t-zirconium oxide was studied in rigid-ion Morse (force field) (remark: doubtful), where its bulk modulus equals 303 GPa. In the lab, ZrO2 (P21/c) shows a bulk modulus of 187 GPa (single crystal, average of single-crystal elastic constants from Brillouin scattering).

Within PET-OMAD-S (machine-learned potential), a sheet of MoSe2 (-1.5% biaxial strain in its plane) is found to have an energy relative to the unstrained cell of 6.467 meV/atom and a mean in-plane stress, positive in tension of -2.332 N/m.

Within GGA-PBEsol, CrSe3Th in #63 is found to have a formation energy of -1.14 eV per atom.

Within GGA-PBEsol, AsGaInN in #6 (+1% uniaxial strain along [010]) is found to have a density of states within about 0.2 eV of the Fermi level of 0.099 states/eV per atom, an energy relative to the unstrained cell of 0.528 meV/atom and a uniaxial stress, positive in tension of 1.024 GPa.

Within PBE+U, Eu2CdP2 in Cmc21 is found to have a calculated gap between filled and empty bands at the mesh's k-points, which can be wider than the band gap (0 if under 0.1 eV) of 0.44 eV.

Within MACE-MPA-0 (machine-learned potential), lanthanum(III) oxide in #60 is found to have a volume of 17.3 Å³ per atom. When La2O3 (Ia-3) is measured, the volume is 18.62 Å³/atom (diffraction).

Within GGA-PBE, InP2Tl in #160 (+2% biaxial strain in the (11-20) plane) is found to have a strain normal to the (11-20) plane of -1.180 %.

Within GGA-PBE, CsCl-type MoTa is found to have a density of states within about 0.2 eV of the Fermi level of 0.631 states/eV per atom, a mean Fermi velocity of 7.514 10⁵ m/s, a shear modulus (Hill average) of 80.56 GPa, a Young's modulus (Hill average) of 216.6 GPa, an elastic constant C11 of 379.4 GPa and an elastic constant C12 of 157.5 GPa.